First-principles data

DFT (r2SCAN) gives Si substituting for Cu in B2 PdCu in Pm-3m (6.25% Si) a unit-cell edge length a of 2.977 Å, an avg. dopant–NN distance (8 neighbors) of 2.495 Å and a change in average atomic volume of -0.203 %. WC predicts that a substitutional Sc impurity at the Ti site in L12 Pd3Ti (11.1% Sc-doped) (remark: doubtful: the average over energy may be far from the value at the Fermi level itself, and can even change the other way) has a density of states N(E) averaged over approximately EF ± 0.4 eV of 0.576 states/eV per atom. DFT (LDA) gives the (110) surface of MgSn2Sb2 in Cmc21 (9.1 Å film) an IP of 4.34 eV. DFT (r2SCAN) predicts that the Zn2Au2LaMg(10-10) surface in P-3m1 (15.5 Å thick film) has a specific surface energy of 1.25 J m⁻². DFT (LDA) predicts that Na substituting for Pt in PtTe2 in P-3m1 (1 in 9) has a density of states N(E) averaged over approximately EF ± 0.4 eV of 0.461 states/eV per atom. r²SCAN+D3(BJ) gives Zr2TiNbN4 in P-6m2 a density of states N(E) averaged over approximately EF ± 0.4 eV of 0.362 states/eV per atom. DFT (r2SCAN) gives the VNiO4(001) surface in C2/m (6.0 Å thick film) a total magnetic moment per atom of 0.17 μ_B/atom. MACE-MPA-0 (machine-learned potential) predicts that Ti2FePdSb2 in I-42d has a second-order elastic constant C44 of 47.63 GPa, a Γ-point frequency of the computational cell's topmost phonon branch of 243.0 1/cm, a Voigt-Reuss-Hill Poisson ratio ν_VRH of 0.340, a vL (polycrystal) of 5.188 km/s, an isotropic aggregate VS of 2.553 km/s and a Debye temperature (elastic) of 326.0 K. HISS+SOC predicts that a thin (110)-oriented layer of InPtMg (thickness ~11 Å, Pb replacing the outermost In atoms) has a density of states N(E) averaged over approximately EF ± 0.2 eV of 0.390 states/eV per atom. r²SCAN+rVV10 predicts that gamma-InSe has a unit-cell edge length a of 4.016 Å and a unit cell dimension c of 25.37 Å. When it is measured, a = 4.001 Å (γ, single crystal). HSEsol gives the InLiSe2(10-10) surface in R-3m (5.6 Å thick film) a computed minimum direct band gap of 1.397 eV. Experiment gives bulk InLiSe2 (Pna21) a band gap of 2.85 eV. rev-vdW-DF2 gives the WTa2Ge6(001) surface in C222 (20.1 Å thick film) (remark: doubtful: it includes the strain energy of another functional's geometry) a specific surface energy of 1.61 J m⁻². r²SCAN+rVV10 gives the Pt3Co(100) surface in I4/mmm (3.8 Å thick film) a work function Φ of 5.37 eV. r²SCAN+SOC predicts that the InAuZr(110) surface in F-43m (11.3 Å thick film) (remark: doubtful: it includes the strain energy of another functional's geometry) has a specific surface energy of 1.80 J m⁻². DFT (r2SCAN) gives IrLaAs2 in R-3m an atomic volume of 20.6 Å³ per atom. DFT (r2SCAN) predicts that a neutral Nb interstitial in YNbO4 in P2/c (24-atom cell) has a computed maximum bandgap in the neighbourhood of the Fermi energy of 2.243 eV and a computed E_LUMO − E_HOMO of 0.409 eV. When undoped YNbO4 (monoclinic fergusonite, C2/c) is measured, the band gap is 4.55 eV (powder, UV-vis diffuse reflectance). mBEEF predicts that TiHoGe in P4/nmm has a density of states N(E) averaged over approximately EF ± 0.2 eV of 2.217 states/eV per atom, a spin polarization ratio near the Fermi energy of -64.40 % and a maximum site-projected spin moment of 3.647 μB. Experimentally, TiHoGe (P4/nmm) has an ordered moment of 10 μB (for Ho, 2 K, neutron powder diffraction). DFT (r2SCAN) gives the Zr3YC2S2(11-20) surface in P3m1 (3.4 Å thick film) a density of states N(E) averaged over approximately EF ± 0.2 eV of 0.535 states/eV per atom. SCAN+rVV10 gives the AlPt2Ba2(10-10) surface in R-3m (7.5 Å thick film) a density of states N(E) averaged over approximately EF ± 0.2 eV of 0.586 states/eV per atom. DFT (r2SCAN) gives the W4Nb(100) surface in C2/m (6.5 Å thick film) a specific surface energy of 3.87 J m⁻². DFT (r2SCAN) gives the Cr2C(11-20) surface in R-3m (5.5 Å thick film) (remark: doubtful: it includes the strain energy of another functional's geometry) a specific surface energy of 3.39 J m⁻². hybrid DFT (HSE06) predicts that a neutral Mg vacancy in Mg2PtPd in Cmmm (32-atom cell, from the pure elements) (remark: doubtful: it includes the strain energy of another functional's geometry) has an energy of formation of 2.56 eV. DFT (r2SCAN) gives a neutral Fe-on-Ag antisite (site 2 of 2) in FeAg2ZnO4 in P2/m (32-atom cell, from the pure elements) an energy of formation of -0.89 eV. DFT-PBEsol gives a substitutional Ti impurity at the vanadium site in D022 Pd3V (substituted fraction x = 1/8) (remark: doubtful) a substitution energy of -1.51 eV. DFT (r2SCAN) gives a neutral Se monovacancy (5-fold site) in Co9Se8 in I4/mmm (34-atom host supercell, Co-rich regime) (remark: doubtful: it includes the strain energy of another functional's geometry) an energy of formation of 2.85 eV. DFT-PBEsol predicts that the Al6NiFe5(010) surface in Cmmm (12.1 Å thick film) has a total magnetic moment per atom of 0.32 μ_B/atom. HSE03 gives CrTiHf3N4 in Cm a density of states N(E) averaged over approximately EF ± 0.4 eV of 0.313 states/eV per atom, a spin polarization ratio near the Fermi energy of -14.52 % and a maximum site-projected spin moment of 2.545 μB. DFT (r2SCAN) predicts that a substitutional O impurity at the C site (site 3 of 8) in 24R-SiC (3.12% O-doped) has a net magnetic moment of the simulation cell (spin only) of 0.000 μB and a maximum site-projected spin moment of 0.000 μB. DFT (r2SCAN) predicts that a substitutional Hf impurity at the Mg site in zinc-blende MgSe (substituted fraction x = 1/27) has a substitution energy of 3.19 eV. r²SCAN+SOC gives the Zn2MgSrGe2(11-20) surface in P-3m1 (4.3 Å thick film) a density of states N(E) averaged over approximately EF ± 0.2 eV of 0.146 states/eV per atom. hybrid DFT (HSE06) predicts that Bi substituting for Mn in InMnF3 in P-1 (1 in 6) (remark: not the ground state; doubtful: the run may have ended in a false, metastable or unconverged electronic or spin state) has a computed E_LUMO − E_HOMO of 0.367 eV and a net magnetic moment of the simulation cell (spin only) of 26 μB. HISS predicts that the (010) surface of CaMgF4 in C2/c (10.8 Å film) has a computed band gap of 9.96 eV.